Simulation summary

Formula	Symmetry	Theory	Remark	Bulk modulus B0 [GPa]	experiment
ScPd2Zn3	P6/mmm	HSE06	-	115	-
CaBi2O4	C2/m	r²SCAN	-	52	-
AgTlGeF6	P312	SevenNet-0 (machine-learned potential)	-	21	-
K3LaF6	C2/m	SevenNet-l3i5 (machine-learned potential)	-	26	-
Al3InSe4	Cm	rev-vdW-DF2	-	29	-
ScGa3Al3N7	R3m	MACE-MPA-0 (machine-learned potential)	-	221	-
Mn2PtAg	F222	SevenNet-l3i5 (machine-learned potential)	-	134	-
Pt2CuZn	R-3m	GGA-PBEsol	-	213	-
chalcopyrite ZnSiP2	I-42d	PET-OMAD-S (machine-learned potential)	-	90	bulk modulus 97.5 GPa (powder)
NaLiMnBr4	I-4	PET-OMat-S (machine-learned potential)	-	8	-
Ni2Cu2Al3	R3m	EAM (force field)	doubtful: it relaxed to a cell whose proportions differ from the given one's by over 8%	76	-
Ag3AlGa2S6	P31m	PET-OMAD-S (machine-learned potential)	-	82	-
ScBiS2	C2/c	GGA-PBEsol	-	66	-
FePd5Cu6	Immm	EAM (force field)	-	142	-
NiPd7Cu2	Amm2	GGA-PBEsol	-	196	-
HfZr5FeAs2	Amm2	GGA-PBEsol	-	137	-